DFT results

rhombohedral PbBi₂TiO₆ in R3, rhombohedral by DFT (LDA) → electron effective mass 0.92 m_0
orthorhombic ordered AlP₀.₂₅Sb₀.₇₅ in Pmm2, orthorhombic by PET-MAD-S 1.6 (machine-learned potential) → heat of formation -0.3 eV per atom
tetragonal ordered Ti₃In₀.₅Al₀.₅C in P4/mmm, tetragonal by PET-OMAD-S (machine-learned potential) (remark: without LO-TO splitting) → ω_max(Γ) 681 cm-1
tetragonal BaLaCuBO₅ in P4bm, tetragonal by PET-OMat-S (machine-learned potential) → cell volume per atom 13 Å3/atom; vs experiment: volume = 12.96 Å³/atom (diffraction)
monoclinic Pt₃NiSi₄ in Pm, monoclinic by DFT (LDA) → density of states N(E) averaged over approximately E_F ± 0.2 eV 0.259 states/eV per atom
hexagonal TaZrN₂ in P6̄m2, hexagonal by LAK (remark: doubtful) → average Fermi velocity 4.416 10⁵ m/s
AgInSn2 in P-6m2 by DFT (LDA) (remark: doubtful: it includes the strain energy of another functional's geometry) → heat of formation 0.1 eV per atom
monoclinic ordered CuIn₀.₇₅Al₀.₂₅O₂ in P2/m, monoclinic, +1% uniaxial strain along [001] by DFT (LDA) → theoretical direct gap E_g,dir 0.395 eV